DFT results

crystal; space group; system; measured; method; calculated Eg^dir [eV]
beta-cristobalite SiO₂; Fd-3m; -; SiO2 (P42/mnm): optical gap 8.75 eV (single crystal, 290 K, optical absorption threshold); PBEsol+U; 5.481
ZrSn₄S₁₀; P-3m1; -0.8% biaxial strain in the (0001) plane; -; DFT-LDA; 1.247
YF₃; Fm-3m; -; -; DFT (PBEsol); 6.157
α-LiBO₂; -; -0.5% biaxial strain in the (001) plane; unstrained LiBO2 (P21/c): optical gap 7.56 eV (vacuum-UV transmission cutoff); r2SCAN meta-GGA; 6.270
ordered In₀.₅Ga₀.₅P₀.₅As₀.₅; P3m1; +2.25% uniaxial strain along [0001]; -; GW (G₀W₀@PBE); 0.688
ordered AlP₀.₃₇₅As₀.₆₂₅; Pm; -3.6% uniaxial strain along [001], other dimensions held; -; DFT (PBEsol); 1.038
ordered In₀.₅Ga₀.₅AlO₃; R3; at 6 GPa; -; HSE06@PBE; 5.076
wurtzite AlN; -; -; band gap 6.2 eV (2H, direct); PBE0; 6.282